compound & space group & system & theory & remark & highest optical phonon frequency at Γ [cm-1] & experiment \\
\hline
tetragonal CdAs$_{2}$ & I4$_{1}$22 & -2.4% [110] uniaxial strain & DFT-PBEsol & without LO-TO splitting & 255 & - \\
rhombohedral Zr$_{3}$N$_{2}$ & R-3m & at 4.5 GPa & DFT-r2SCAN & without LO-TO splitting & 501 & - \\
tetragonal TaP & I4$_{1}$md & -2.4% [110] uniaxial strain & DFT-PBEsol & without LO-TO splitting & 413 & unstrained TaP (I41md): highest zone-centre phonon 411 cm⁻¹ (single crystal, Raman at room temperature) \\
orthorhombic Al$_{6}$InP$_{7}$ & Imm2 & - & DFT-PBEsol & without LO-TO splitting & 460 & - \\